Calculated properties

compound; space group; method; remark; result; experiment
Mn4CuGa3; I4/mmm; DFT (r2SCAN); the magnetic order is undecided; total magnetic moment per atom 0.00 μB/atom; -
Ba5Bi2O9Cl2; #155; hybrid DFT (HSE06); -; calculated minimum vertical gap between the valence and conduction bands 2.06 eV; -
LaNi5; #216; DFT (r2SCAN); -; "largest atomic magnetic moment 0.97 μ_B; magnetization 0.35 T; Fermi-level spin polarization magnitude 83 %; energetic preference for ferromagnetism over the lowest-lying alternative ordering 26 meV per magnetic atom"; -
chalcopyrite-type CuPN2; -; r²SCAN+rVV10; -; "shear modulus μ 108 GPa; Young's modulus 280 GPa"; -
RbNa2CuSe2; #139; hybrid DFT (HSE06); -; calculated VBM–CBM gap 2.69 eV; -
Mn2TeO6; P312; r²SCAN+rVV10; -; "largest atomic magnetic moment 4.18 μ_B; magnetization 0.00 T; energetic preference for ferromagnetism over the lowest-lying alternative ordering -7 meV per magnetic atom"; -
Ba2CaWO6; #225; r²SCAN+U; -; B0 125 GPa; -
Ca7Zn2N10; #139; DFT (r2SCAN); -; formation energy from the elements -0.72 eV per atom; -
BaAgTeCl; #129; r²SCAN+rVV10; -; "mass density 5.92 g/cc; energy above the convex hull of competing phases 2 meV/atom; cohesive energy Ec 4.01 eV per atom"; -
Rb2AgCuF6; #225; DFT (r2SCAN); -; "mass density 5.00 g/cc; cohesive energy Ec 3.61 eV per atom"; -
2H-BaCoO3; #194; DFT (PBE); -; "mass density 6.05 g/cc; energy above the convex hull of competing phases -87 meV/atom; cohesive energy Ec 5.08 eV per atom; DOS at the Fermi level 0.52 per eV per atom"; density = 6.1 g/cm³ (BaNiO3 type)
PdBi; P63/mmc; DFT (r2SCAN); -; atomic volume 22.6 Å³ per atom; PdBi (Cmc21): volume = 20.90 Å³/atom (diffraction)
Ba2BeBiN; #11; r²SCAN+rVV10; -; calculated VBM–CBM gap 0.93 eV; -
MnRuPt6; #225; DFT (r2SCAN); -; "largest atomic magnetic moment 4.18 μ_B; magnetization 0.00 T; Fermi-level spin polarization magnitude 0.0 %; energetic preference for ferromagnetism over the lowest-lying alternative ordering -51 meV per magnetic atom"; -
Ti3Cu; #223; DFT (PBE); -; "mass density 5.51 g/cc; energy above the convex hull of competing phases 29 meV/atom; cohesive energy Ec 4.91 eV per atom; DOS at the Fermi level 1.27 per eV per atom"; -
EuPt2Cd2; #139; DFT (r2SCAN); -; atomic volume 21.9 Å³ per atom; -